DFT results

HSE gives MgVP2O7 [P-1, no. 2] a theoretical energy band gap of 3.54 eV.
HSE gives BaIn2Se4 [I422, no. 97] a theoretical energy band gap of 2.86 eV. When BaIn2Se4 (Fddd) is measured, the band gap is 2.62 eV (single crystal, 11 K, optical energy gap).